First-principles data

HSE06 predicts that a (110) film of Au1 Sn1 (about 15 Å thick, with Bi for the outermost Sn) has a computed band gap of 0.00 eV.

HSE12 gives Ba1 Hf1 P2 (112̄0) (#166) (7.8 Å film) a computed band gap of 1.06 eV.

HISS predicts that Bi1 F1 S1 (112̄0) (#186) (8.1 Å film) has a computed band gap of 3.17 eV.

r²SCAN gives a (110) film of Au1 Ca1 Pt1 Sr1 (about 8 Å thick) a computed band gap of 0.00 eV.

PBEsol gives the (100) surface of CuSbSe (Pmn21) (5.7 Å film) a computed band gap of 0.00 eV.

HSE06 gives the (10-10) surface of Sc2Co3Al (P63/mmc) (4.3 Å film) a computed band gap of 0.00 eV.

LDA predicts that Al1 C2 S1 Ti4 (#187) has a computed band gap of 0.00 eV.

LDA predicts that Ag2 Ca1 Ge2 (100) (#139) (8.6 Å film) has a computed band gap of 0.00 eV.

HSE06 gives In1 Y2 Zn1 (#123) a computed band gap of 0.00 eV.

r²SCANh gives CsKLiSb (P21/m) a computed band gap of 1.87 eV.

PBEsol predicts that Al1 C2 Cr4 Ge1 (#187) has a computed band gap of 0.00 eV.

r²SCAN+rVV10 predicts that Ir7 La3 Rh2 (#166) has a computed band gap of 0.00 eV.

MS2 predicts that Cd2HgSeTe2 (Cm) has a computed band gap of 0.27 eV.

PBEsol predicts that Au4 Ba1 Sn2 Sr3 (#5) has a computed band gap of 0.00 eV.

PBEsol predicts that the (110) surface of AgCu4Zn5 (P4/mmm) (4.0 Å film) has a computed band gap of 0.00 eV.

HSE06 gives Ac1 Cu1 O1 S1 (#129) a computed band gap of 2.82 eV.

PBEsol predicts that Ta4 Ti4 W3 (110) (#12) (8.9 Å film) has a computed band gap of 0.00 eV.

HSE06 predicts that Al1 Ti5 Zn4 (110) (#123) (5.9 Å film) has a computed band gap of 0.00 eV.

HSE06 predicts that the (100) surface of ZrTa2Si2 (P4/mbm) (10.3 Å film) has a computed band gap of 0.00 eV.

HSE06+D3 gives a sheet of Al2 Mg2 S3 Te2 (#164) (2 layers) a computed band gap of 3.06 eV.

HSE06 predicts that Ge1 Pd1 Pt1 (112̄0) (#156) (4.1 Å film) has a computed band gap of 0.00 eV.

OFR2 predicts that Cu2 Si1 Te3 (#9) has a computed band gap of 0.36 eV.

HISS gives Ni6 S2 Si1 (100) (#107) (5.2 Å film) a computed band gap of 0.00 eV.

HSE06 predicts that the (11-20) surface of TiTaZnC (R3m) (7.7 Å film) has a computed band gap of 0.00 eV.

HSE06 predicts that Bi1 Se1 Y1 (100) (#129) (10.6 Å film) has a computed band gap of 0.00 eV.

r²SCAN predicts that C1 Ni2 (#140) has a computed band gap of 0.00 eV.

Measurements on bulk Pt (Fm-3m) find a band gap of 0 eV (a metal, no gap). HSE06 gives Pt (110) (#139) (21.3 Å film) a computed band gap of 0.00 eV.

r²SCAN+SOC predicts that Ga1 Ru3 Ti2 (#164) has a computed band gap of 0.00 eV.

r²SCAN gives Mn2 Zn1 Zr3 (110) (#123) (9.0 Å film) a computed band gap of 0.00 eV.

DD-RSH-CAM predicts that Ag2 In2 S1 Se1 Te2 (#5) has a computed band gap of 1.25 eV.

Experimentally, AgInTe2 (I-42d) has a band gap of 1.03 eV. PBEsol predicts that chalcopyrite AgInTe₂ (remark: doubtful: the gap is so narrow that the bands may be crossed or inverted) has a computed band gap of 0.08 eV.

HSE06 predicts that Ba2 H3 I1 (112̄0) (#164) (6.7 Å film) has a computed band gap of 3.44 eV.